PbAs$_2$Se$_2$Te$_2$ (R$\bar{3}$m) was studied in DFT (LDA), where its atomic volume equals 25.9 Å³ per atom. Al4Sb3As (Amm2) (+1.6% biaxial strain in the (001) plane) was studied in PET-OMAD-S (machine-learned potential), where its atomic volume equals 27.9 Å³ per atom. Within DFT-PBE, Zr$_8$Co$_3$Cu (C222) is found to have an atomic volume of 18.5 Å³ per atom. Li3AsO4 (Pmn21) was studied in BLYP, where its atomic volume equals 11.4 Å³ per atom. CsCl-type TiRu was studied in BLYP, where its atomic volume equals 15.3 Å³ per atom. In the lab, it shows a volume of 14.47 Å³/atom (diffraction). silicon carbide (P6$_3$/mmc) was studied in non-SCC DFTB (tight binding), where its atomic volume equals 11.5 Å³ per atom. In the lab, SiC (R3m) shows a volume of 10.36 Å³/atom (diffraction). BiAlO$_3$ (R3m) was studied in DFT-PBE, where its atomic volume equals 11.5 Å³ per atom. Within r²SCAN+D3(BJ), tungsten triselenide (Pm$\bar{3}$m) is found to have an atomic volume of 29.4 Å³ per atom. B2 MnAu (-3% biaxial strain in the (111) plane) was studied in DFT-PBE, where its atomic volume equals 15.8 Å³ per atom. GaAlTe$_3$ (Imma) was studied in optB88-vdW, where its atomic volume equals 29.8 Å³ per atom. Within PET-OMat-S (machine-learned potential), rock-salt indium monoselenide is found to have an atomic volume of 26.1 Å³ per atom. rock-salt scandium arsenide (Fm$\bar{3}$m) was studied in DFT-PBE, where its atomic volume equals 20.6 Å³ per atom. Experiment gives it a volume of 20.39 Å³/atom (diffraction). Hf3TiO8 (P-43m) was studied in DFT (r2SCAN), where its atomic volume equals 10.7 Å³ per atom. Sc$_2$SSe$_2$ (P$\bar{6}$m2) was studied in DFT-PBE, where its atomic volume equals 25.4 Å³ per atom. GaB$_3$SbAs$_3$ (R3m) (Cm order with 50% unlike pairs) was studied in MACE-MPA-0 (machine-learned potential), where its atomic volume equals 17.1 Å³ per atom. Within PET-OMat-S (machine-learned potential), Be5Pd (F-43m) (-1% biaxial strain in the (110) plane) is found to have an atomic volume of 8.8 Å³ per atom. Within PET-OMat-S (machine-learned potential), Cs$_2$FeAsI (Ima2) (remark: doubtful: it relaxed to a cell whose proportions differ from the given one's by over 8%) is found to have an atomic volume of 42.7 Å³ per atom. Ni (Fm-3m) was studied in DFT-PBEsol, where its atomic volume equals 10.4 Å³ per atom. In experiments on it, the volume is 10.94 Å³/atom (293 K, diffraction). Pt$_7$FeNi$_8$ (Fmmm) was studied in DFT-PBE, where its atomic volume equals 13.2 Å³ per atom. K$_2$BiPb$_3$ (R$\bar{3}$m) was studied in SevenNet-l3i5 (machine-learned potential), where its atomic volume equals 36.9 Å³ per atom. Within CHGNet 0.3.0 (machine-learned potential), Sr2LaTaO6 (P4/mmm) is found to have an atomic volume of 16.3 Å³ per atom. Within RPBE, Cs2BaHfS4 (P-3m1) is found to have an atomic volume of 32.5 Å³ per atom. Fe$_2$CuNi$_5$ (Pmmm) (+0.5% biaxial strain in the (001) plane) was studied in DFT-PBE, where its atomic volume equals 11.3 Å³ per atom. Within DFT-PBE, FePd3B2 (Fmm2) (remark: not the ground state) is found to have an atomic volume of 11.4 Å³ per atom.